| Compound | Space group | Functional | Shear modulus [GPa] | Young's modulus [GPa] | experiment |
|---|---|---|---|---|---|
| monoclinic CsAg2I3 | P2_1 | DFT-r2SCAN | 5 | 14 | - |
| Mg2TiO4 | Pnma | DFT-r2SCAN | 58 | 150 | - |
| orthorhombic Y2Ir3Al9 | Cmcm | DFT-r2SCAN | 91 | 225 | - |
| orthorhombic calcium scandate | Pnma | DFT-r2SCAN | 92 | 231 | - |
| orthorhombic In2Ga4S9 | Cmc2_1 | r2SCAN+rVV10 | 19 | 50 | - |
| rhombohedral CuNbO3 | R3c | r2SCAN+U | 42 | 115 | - |
| cubic TiFeCo2 | Fm-3m | DFT-r2SCAN | 104 | 262 | - |
| Ga2GeSiSe2 | R-3m | r2SCAN+rVV10 | 25 | 61 | - |
| monoclinic GdO2 | C2/m | r2SCAN+rVV10 | 61 | 162 | - |
| beta-NaFeO2-type magnesium silicon nitride | - | DFT (LDA) | 108 | 272 | shear modulus 113 GPa (powder), Young's modulus 281 GPa (powder) |
| cubic KCu3Ge4Si3S12 | P-43n | r2SCAN+rVV10 | 23 | 58 | - |
| orthorhombic BaCu2GeSe2S2 | Ama2 | DFT-r2SCAN | 25 | 65 | - |